Computed values

Compound  Space group  System  Method  Remark  Result  experiment
orthorhombic NbMo  Imma  -  hybrid DFT (HSE06)  -  density of states within about 0.2 eV of the Fermi level 0.491 states/eV per atom; mean Fermi velocity 7.519 10⁵ m/s  -
orthorhombic ordered Mo0.625W0.375  Cmmm  -  HSEsol  -  calculated band gap 0.00 eV  -
monoclinic Cu2Ga2SeTe3  C2  -  DFT (PBEsol)  -  lowest optical phonon at the zone centre (negative if imaginary) 57.02 cm⁻¹  -
tetragonal ScZr2MgN  P4/mmm  under biaxial strain of +2.4% in the (001) plane  rSCAN  -  calculated band gap 0.00 eV  -
rhombohedral CaZn2TeO6  R3  -  DD-r2SCANH  -  calculated band gap 5.13 eV  -
trigonal ordered Mg0.5Zn0.5Te  P-31m  -  WC  doubtful: it includes the strain energy of another functional's geometry  energy of mixing from MgTe and ZnTe in the P63/mmc structure 28.04 meV/atom  -
trigonal CdTiTeO6  P312  -  SevenNet-0 (machine-learned potential)  -  volume 12.9 Å³ per atom  -
ScPdAs  F-43m  -  DFT (PBEsol)  -  formation energy -1.07 eV per atom  -
rhombohedral BaCaAsBr  R-3m  -  DFT (r2SCAN)  doubtful: two programs disagree under PBEsol  hole mass (harmonic mean over directions) 8.604 m_e  -
double perovskite strontium aluminum niobate  -  under biaxial strain of +3% in the (111) plane  HSE06+BSE  -  binding energy of the lowest direct exciton 0.671 eV; refractive index at 589 nm with excitons 2.193  -
orthorhombic platinum silicide  -  +4.5% [010]/[100] shear strain  DFT (r2SCAN)  -  lowest optical phonon at the zone centre (negative if imaginary) -25.43 cm⁻¹  -
orthorhombic SrMgAgAl2  Imm2  -  TPSS  -  formation energy -0.19 eV per atom  -
cubic Li2RuZnC6N6  Fm-3m  -  DFT (PBEsol)  -  mean electron effective mass 0.85 electron masses  -
cubic ordered Mg0.75Hg0.25S  P-43m  +3% equibiaxial strain in (110), other strain components zero  vdW-DF-cx  -  calculated band gap 1.82 eV  -
Ga5PSb4  Cm  -  mBEEF  doubtful: it includes the strain energy of another functional's geometry  formation energy -0.23 eV per atom  -
cubic YAg5  F-43m  -  BLYP  -  bulk modulus 74 GPa  -
MnCo2Pd  P4mm  -  DFT (PBEsol)  -  volume 12.3 Å³ per atom  -
tetragonal CoPdCu2N  P4/mmm  -  SCAN+rVV10  -  net magnetic moment 0.34 μB per atom  -
Ba2Ga2TaNbO10  P-1  -1.2% biaxial strain in the (001) plane  DFT (PBEsol)  without LO-TO splitting  highest zone-center phonon frequency 876 cm⁻¹  -
Al3NPAs  Imm2  -3% biaxial strain in the (001) plane  PET-OMat-S (machine-learned potential)  -  volume 17.0 Å³ per atom  -
rhombohedral In5Ga2P3As4  R3m  -  DFT (r2SCAN)  -  volume 25.7 Å³ per atom  -
monoclinic MoGeO2  C2/m  under biaxial strain of -2% in the (010) plane  DFT (r2SCAN)  -  volume 11.4 Å³ per atom  -
tetragonal tantalum phosphide (TaP)  I4_1md  ε = -2.4% along [110], all other strain components zero  DFT (PBEsol)  -  lowest optical phonon at the zone centre (negative if imaginary) 147.0 cm⁻¹  -
tetragonal MnAlPb  I4mm  -  hybrid DFT (HSE06)  doubtful: it relaxed to a cell whose proportions differ from the given one's by over 8%  formation energy 0.16 eV per atom  -
triclinic Ta3Cr2MoCo3Pt3  P-1  -  DFT (PBEsol)  -  density 15.23 g/cm³; mean distance to the nearest neighbour 2.635 Å; lattice constant a 5.319 Å; lattice constant b 5.360 Å; lattice constant c 6.573 Å; mean distance from Mo to its 12 nearest neighbours 2.700 Å  -
tetragonal TiRhNi2  P4/mmm  -  SOGGA11  -  density of states within about 0.4 eV of the Fermi level 0.907 states/eV per atom; spin polarisation near the Fermi level -13.04 %; largest spin moment on one atom 0.194 μB  -
chalcopyrite silver aluminum sulfide  -  -  PBE0  -  calculated band gap 3.85 eV  band gap 3.13 eV (single crystal, room-temperature gap)
Ta2TiSi3C6  P3m1  +3.6% shear strain between [0001] and [11-20]  MACE-MPA-0 (machine-learned potential)  -  lowest optical phonon at the zone centre (negative if imaginary) 48.04 cm⁻¹  -
Al5N2P3  R3m  -  rev-vdW-DF2  -  volume 16.4 Å³ per atom  -
trigonal NaLiCdO2  P3m1  under biaxial strain of +3% in the (11-20) plane  r2SCAN+D4  -  lowest optical phonon at the zone centre (negative if imaginary) 115.2 cm⁻¹; mean electronic relative permittivity 3.900; long-wavelength refractive index (mean over directions) 1.975  -
trigonal GaAl2As3  P3m1  under biaxial strain of +0.8% in the (11-20) plane  DFT (PBEsol)  -  energy relative to the unstrained cell 1.305 meV/atom; mean in-plane stress, positive in tension 1.171 GPa  -
monoclinic VF2Cl2  P2/c  pressure: 1.5 GPa  LDA+U  -  net magnetic moment 0.20 μB per atom  -